Simulation summary

formula; space group; case; theory; remark; result; observed
indium(III) phosphate (InPO4); I4_1/amd, No. 141; -; PBEsol; -; calculated smallest direct gap 3.113 eV; -
Zr2PtS6; P-3m1; +1% uniaxial strain along [1-100]; HSE06+D3; -; "calculated smallest direct gap 1.992 eV; strain energy per atom 0.948 meV/atom; stress along the uniaxial loading direction (positive for tension) 1.485 GPa"; -
Li6YLuSb4; C2/m, No. 12; -; HISS; -; "calculated smallest direct gap 0.382 eV; reciprocal of the direction-averaged inverse hole effective mass 0.212 mₑ"; -
Sn5CdS6; C2/m, No. 12; constrained to the Pb5CdS6 lattice; HSE06; -; calculated smallest direct gap 0.932 eV; -
ordered Zr0.25Ti0.75S2; R-3m, No. 166; -; rVV10; doubtful: the gap is so narrow that the bands may be crossed or inverted; calculated smallest direct gap 0.106 eV; -
Na3AsSe4; I-43m, No. 217; -; TASK; -; calculated smallest direct gap 1.571 eV; -
Al4NP3; Amm2; at 4 GPa; HSE03; -; calculated smallest direct gap 0.220 eV; -
Ba3SrTa2O9; P-3m1, No. 164; (10-10) plane strained biaxially by +2.4%, remaining dimensions unchanged; PBEsol; -; calculated smallest direct gap 3.505 eV; -
ordered Ga0.75Al0.25P; Pmm2, No. 25; -; SCAN0; -; calculated smallest direct gap 3.119 eV; -
CsKNaP; P-3m1; -; HSE06; -; calculated smallest direct gap 0.753 eV; -
Ga2AlBP4; R3m, No. 160; constrained to the Ga2AlBAs4 lattice; HISS; -; calculated smallest direct gap 1.698 eV; -
wurtzite GaP; P63mc; +3.6% biaxial strain in the (10-10) plane; SCAN0; -; calculated smallest direct gap 2.822 eV; GaP (P63mc): band gap = 2.19 eV (nanostructure, film, 10 K, photoluminescence excitation)